DFT results

When trigonal Ge2Si [P3m1, #156] is calculated with DFT-LDA, the calculated bandgap is 0.51 eV.
We ran r2SCAN meta-GGA on orthorhombic TaLaO4 [Cmmm, #65] and found that its theoretical density is 7.181 g/cm^3, its mean NN distance is 2.053 Å, its cell parameter a is 7.256 Å, its unit cell dimension b is 7.452 Å, its lattice parameter c is 3.283 Å and its mean distance between the lanthanum site and the 6 closest atoms is 2.390 Å.
We ran DFT (PBEsol) on wurtzite CdTe [P6_3mc, #186] and found that its cell parameter a is 4.585 Å, its lattice parameter c is 7.521 Å, its theoretical density is 5.822 g/cm^3 and its mean NN distance is 2.811 Å. In experiments on it, a = 4.57, c = 7.47 Å (hexagonal) and the density is 5.9 g/cm³ (wurtzite, 300 K).
We ran DFT (PBE) on a sheet of SnSSe (remark: doubtful) and found that its ionization energy is 6.30 eV.
We ran DFT (PBEsol) on orthorhombic Co2Ge [Pnma, #62] ((010) biaxial strain, ε = -1%) and found that its atomic volume is 11.0 A^3/atom.
We ran WC on monoclinic TiWO4 [C2/m, #12] and found that its density of states N(E) averaged over approximately EF ± 0.4 eV is 0.182 states/eV per atom.
We ran SevenNet-0 (machine-learned potential) on rhombohedral ordered GaAs0.6Sb0.4 [R3m, #160] ((0001) biaxial strain, ε = +0.5%) and found that its atomic volume is 26.3 A^3/atom.
We ran DFT (PBE) on a two-dimensional (2D) nanosheet of BiSb3S6 (uniaxial strain εyy = +2%, y in-plane and ⊥ shortest lattice vector) and found that its conduction-band effective mass is 0.54 m_0.
When trigonal HgCdSTe [P3m1, #156] is calculated with PBE0, the calculated minimum direct band gap is 0.506 eV.
When L12 Fe3Pt [Pm-3m] (at 9 GPa) is calculated with RPBE (remark: doubtful), the net magnetization is 2.10 μ_B/atom. As measured, Fe3Pt (Cu3Au (L1_2) type, ordered, Pm-3m) at ambient pressure has a saturation moment per atom of 2.2 μB (extrapolated to 0 K, magnetization).
We ran HSE06@PBE on orthorhombic GaIn2P3 [Imm2, #44] and found that its calculated bandgap is 1.63 eV.
When CrS2 [Fd-3m] (started as Fd-3m) is calculated with HSE06 hybrid DFT, the calculated bandgap is 0.00 eV.
We ran r2SCAN meta-GGA on NaCaFeF6 [P-31c] and found that its largest local magnetic moment (spin contribution) is 4.290 μB.
When orthorhombic NiLiF4 [Cmmm, #65] is calculated with PBE+U (remark: doubtful), the directionally averaged hole effective mass (harmonic mean) is 1.998 m_0.
When hexagonal FeSb [P6_3/mmc, #194] is calculated with DFT-LDA (remark: doubtful: the average over energy may be far from the value at the Fermi level itself, and can even change the other way), the density of states N(E) averaged over approximately EF ± 0.4 eV is 1.289 states/eV per atom.
We ran SevenNet-l3i5+D3(BJ) (machine-learned potential) on layered perovskite MnK2F4 ((001) biaxial strain, ε = +0.5%) and found that its atomic volume is 17.0 A^3/atom.
When hexagonal Ni5Lu [P6/mmm, #191] is calculated with DFT (PBEsol), the atomic volume is 12.7 A^3/atom. In experiments on it, the volume is 13.39 Å³/atom (diffraction).
When marcasite-type RuSb2 is calculated with r2SCAN meta-GGA, the ΔEf is -0.29 eV per atom. Measurements on it find a formation enthalpy of -50.4 kJ/mol (give or take 0.016, by direct synthesis calorimetry).
When orthorhombic Al2In2P3Sb [Amm2, #38] (ordered Imm2 structure) is calculated with DFT (PBEsol), the total energy with respect to the Cmm2-ordered phase is 8.646 meV atom⁻¹.
When a two-dimensional (2D) nanosheet of GeGa2Te4 is calculated with DFT (PBE), the density of states N(E) averaged over approximately EF ± 0.2 eV is 0.224 states/eV per atom.
When baddeleyite-type NbNO [P2_1/c, #14] is calculated with SevenNet-l3i5+D3(BJ) (machine-learned potential), the atomic volume is 10.9 A^3/atom. Experiment gives NbNO (P21/c) a volume of 10.65 Å³/atom (diffraction).
We ran DFT-LDA on orthorhombic Zr2SrBaO6 [Amm2, #38] and found that its atomic volume is 14.0 A^3/atom.
When a two-dimensional (2D) nanosheet of WTe2 is calculated with HSEsol, the electron affinity is 3.35 eV.
We ran GFN1-xTB (tight binding) on monoclinic ordered WS1.5Se0.5 [Cm, #8] ((100) biaxial strain, ε = +2%) and found that its energy difference ΔE with respect to the unstrained lattice is 9.640 meV atom⁻¹ and its mean biaxial stress (tension positive) is 4.306 GPa.